Simulation summary

## silicon(IV) oxide, (001)-oriented film, ≈9 Å thick, O → Se substitution at the outermost O sites
PBE+D3 results
ionization potential: 6.43 eV

## 1T-PtSe2 (space group P-3m1), sheet, 1 layer
PBE results
ionization potential: 5.58 eV

## rutile tin(IV) oxide (space group P4_2/mnm, No. 136), (001) face, 9.6 Å thick
PBEsol results
ionization potential: 6.59 eV
lab value: SnO2 (P42/mnm): ionisation energy 7.9 eV

## monoclinic ordered Hf0.5Ti0.5O2 (space group P2/c, No. 13), (001) face, 7.6 Å thick
PBE results
ionization potential: 6.01 eV

## monoclinic Zn6TeS2Se3 (space group C2, No. 5), (100) face, 11.9 Å thick
RPBE results
ionization potential: 5.41 eV

## trigonal WSSe (space group P-3m1, No. 164), atomically thin sheet, 1 monolayer
r2SCAN results
remark: doubtful
ionization potential: 6.01 eV

## HfLa2BaO6, (001)-oriented film, with a thickness of about 9 Å, orientation given in the ordered crystal's own axes
PBEsol results
ionization potential: 4.02 eV

## ordered GeS0.5Se0.5, In_Ge (next to 2 S and 1 Se) in a sheet, 1 out of 16
HSEsol results
remark: doubtful
ionization potential: 4.48 eV

## rock salt aluminium nitride, (110) face, 7.2 Å thick
SCAN results
ionization potential: 4.68 eV
lab value: AlN (P63mc): ionisation energy 9.5 eV (air-exposed epitaxial film, unchanged after sputter and anneal, synchrotron ARUPS)

## orthorhombic TiGeO4 (space group Cmmm, No. 65), (010) face, 9.6 Å thick
r2SCAN results
ionization potential: 7.77 eV

## orthorhombic PtHfS2Se2 (space group Imm2, No. 44), (110) face, 15.8 Å thick
BLYP results
ionization potential: 5.36 eV

## Li2PtF6 (space group P42/mnm), (001) surface, 9.2 Å film
HSE06@PBE results
ionization potential: 8.53 eV

## rhombohedral ordered Hg0.5Mg0.5Se0.5Te0.5 (space group R3m, No. 160), (11-20) face, 6.7 Å thick
PBE results
ionization potential: 5.37 eV

## Mo4Te7Se, sheet
PBE results
remark: doubtful
ionization potential: 4.98 eV

## zinc blende cadmium monoxide, (110) face, 5.4 Å thick
HSE06+D3(BJ) results
ionization potential: 6.35 eV

## rhombohedral ZnSnTe2 (space group R3m, No. 160), atomically thin sheet, 1 monolayer
LDA results
remark: doubtful
ionization potential: 5.96 eV

## MnBiSbTe4 (space group R3m), sheet, 1 layer
PBE+D3(BJ) results
ionization potential: 4.46 eV

## tetragonal lanthanum copper oxyselenide (space group P4/nmm, No. 129), (100) face, 4.0 Å thick
vdW-DF-C09 results
ionization potential: 4.35 eV

## wurtzite BP (space group P63mc), (10-10) surface, 5.5 Å film
HSE06+D3(BJ) results
ionization potential: 5.94 eV

## trigonal ordered Hg0.5Zn0.5S (space group P3m1, No. 156), (11-20) face, 5.9 Å thick
PBE results
ionization potential: 5.98 eV

## rhombohedral tungsten(IV) sulfide, atomically thin sheet, number of layers: 2
r²SCAN+rVV10 results
remark: doubtful
ionization potential: 5.50 eV
lab value: WS2 (R3m): ionisation energy 5.74 eV (film, 1 layer)

## Ta2O5 (space group Cmmm), (010) surface, 19.5 Å film
PBE results
ionization potential: 5.57 eV

## hexagonal caesium nickel chloride (space group P6_3/mmc, No. 194), (11-20) face, 14.2 Å thick
vdW-DF2 results
ionization potential: 5.43 eV

## monoclinic ordered InTe0.5Se0.25S0.25 (space group Cm, No. 8), atomically thin sheet, number of layers: 2
PBE+D3(BJ) results
remark: doubtful
ionization potential: 4.99 eV